Calculations on Y5Si3 (P63/mcm) with DFT (PBE) yield a lattice constant a of 8.454 Å and a lattice constant c of 6.377 Å. Experiment gives Y5Si3 (P63/mcm) a = 8.403, c = 6.303 Å (Mn5Si3 type).
With PBE+U, we obtain for pseudo-hollandite TlCr5Se8 a lattice constant a of 19.311 Å, a lattice constant b of 3.732 Å, a lattice constant c of 9.179 Å and a lattice angle β of 105.62 degrees. When TlCr5Se8 (C2/m) is measured, a = 18.699, b = 3.594, c = 8.942 Å (diffraction, on the paper's own axes).
With hybrid DFT (HSE06), we obtain for silicon tetraiodide (SiI4) (Pa-3) a lattice constant a of 13.120 Å. Measurements on SiI4 (Pa-3) find a = 12.01 Å (cubic).
Calculations on monoclinic B2S3 (P21/c) with SCAN yield a lattice constant a of 4.097 Å, a lattice constant b of 10.771 Å, a lattice constant c of 18.973 Å and a lattice angle β of 97.16 degrees.
Calculations on monoclinic GaTe (C2/m) with B3LYP (remark: it relaxed far from the starting structure) yield a lattice constant a of 24.414 Å, a lattice constant b of 4.187 Å, a lattice constant c of 13.448 Å and a lattice angle β of 123.71 degrees. In the lab, it shows a = 17.404, b = 4.077, c = 10.456 Å (on the paper's own axes).
With AM05, we obtain for spinel iron orthogermanate a lattice constant a of 8.343 Å. In the lab, it shows a = 8.411 Å (spinel, normal spinel).
Calculations on Rh2FeSn (I4/mmm) with HSE06+D3 yield a lattice constant a of 4.099 Å and a lattice constant c of 6.832 Å. Experiment gives it a = 4.15, c = 6.91 Å.
With OFR2, we obtain for gamma-germanium nitride (Fd-3m) a lattice constant a of 8.239 Å. When it is measured, a = 8.213 Å (powder, X-ray diffraction).
With PBE0, we obtain for As2O5 (P212121) a lattice constant a of 4.634 Å, a lattice constant b of 8.573 Å and a lattice constant c of 8.630 Å. Experiment gives it a = 4.626, b = 8.45, c = 8.646 Å (diffraction, on the paper's own axes).
Calculations on delafossite copper indium oxide with PBE0 yield a lattice constant a of 3.309 Å and a lattice constant c of 17.334 Å. In the lab, it shows a = 3.292, c = 17.388 Å (diffraction).
With r2SCAN+rVV10, we obtain for hydrogen trititanate (Ti3O5(OH)2) (C2/m) a lattice constant a of 15.793 Å, a lattice constant b of 3.724 Å, a lattice constant c of 9.412 Å and a lattice angle β of 98.29 degrees.
Calculations on LiBa4Ga5Se12 (P-421c) with optB86b-vdW yield a lattice constant a of 13.662 Å and a lattice constant c of 6.530 Å. Measurements on it find a = 13.591, c = 6.515 Å (93 K, diffraction).
With DFT (PBE), we obtain for Na3MoO4Cl (P4/nmm) a lattice constant a of 7.591 Å and a lattice constant c of 5.401 Å. When Na3MoO4Cl (P4/nmm) is measured, a = 7.494, c = 5.341 Å (296 K, diffraction).
Calculations on cadmium telluride (CdTe) with r2SCANh yield a lattice constant a of 6.554 Å. In experiments on it, a = 6.48 Å (zincblende, 300 K).
Calculations on titanium tetrachloride (TiCl4) (P21/c) with rVV10 yield a lattice constant a of 9.520 Å, a lattice constant b of 6.379 Å, a lattice constant c of 9.532 Å and a lattice angle β of 102.12 degrees.
Calculations on PbVO2(SeO3)F (Pbca) with DFT (PBE) yield a lattice constant a of 8.333 Å, a lattice constant b of 13.223 Å and a lattice constant c of 10.030 Å. Experimentally, it has a = 8.147, b = 13.026, c = 9.812 Å (293 K, diffraction, on the paper's own axes).
Calculations on apatite calcium fluoride phosphate with PBE+D3 yield a lattice constant a of 9.393 Å and a lattice constant c of 6.867 Å. In experiments on it, a = 9.368, c = 6.884 Å (fluorapatite, 298 K, X-ray diffraction).
Calculations on barium chromate(V) (Ba3Cr2O8) (R-3m) with r2SCAN+rVV10 yield a lattice constant a of 5.706 Å and a lattice constant c of 21.327 Å. When Ba3Cr2O8 (R-3m) is measured, a = 5.757, c = 21.388 Å (diffraction).
With DFT (LDA), we obtain for HoVO4 (I41/amd) a lattice constant a of 7.002 Å and a lattice constant c of 6.153 Å. Experiment gives it a = 7.122, c = 6.289 Å (tetragonal zircon type, 300 K, powder XRD).
With HSEsol, we obtain for LBO (lithium triborate) a lattice constant a of 8.323 Å, a lattice constant b of 7.300 Å and a lattice constant c of 5.176 Å. Experimentally, it has a = 8.46, b = 7.381, c = 5.17 Å (248 K, diffraction, on the paper's own axes).
Calculations on Ba2YInSe5 (Cmc21) with r2SCAN+D4 yield a lattice constant a of 4.275 Å, a lattice constant b of 18.887 Å and a lattice constant c of 13.373 Å. Experimentally, Ba2YInSe5 (Cmc21) has a = 4.252, b = 18.74, c = 13.271 Å (153 K, diffraction, on the paper's own axes).
With SCAN, we obtain for zircon lutetium orthovanadate a lattice constant a of 7.006 Å and a lattice constant c of 6.192 Å. In experiments on LuVO4 (I41/amd), a = 7.023, c = 6.231 Å (zircon, 298 K, powder XRD Rietveld).
Calculations on defect chalcopyrite mercury thiogallate with r2SCANh yield a lattice constant a of 5.579 Å and a lattice constant c of 10.255 Å. In the lab, HgGa2S4 (I-4) shows a = 5.507, c = 10.23 Å (tetragonal).
Calculations on Rb2In2(Te4O10)(TeO3)2 (P-1) with RPBE yield a lattice constant a of 5.942 Å, a lattice constant b of 8.117 Å, a lattice constant c of 11.540 Å, a unit cell angle ∠(b, c) of 79.58 degrees, a lattice angle β of 89.76 degrees and an angle between the a and b axes of 73.33 degrees.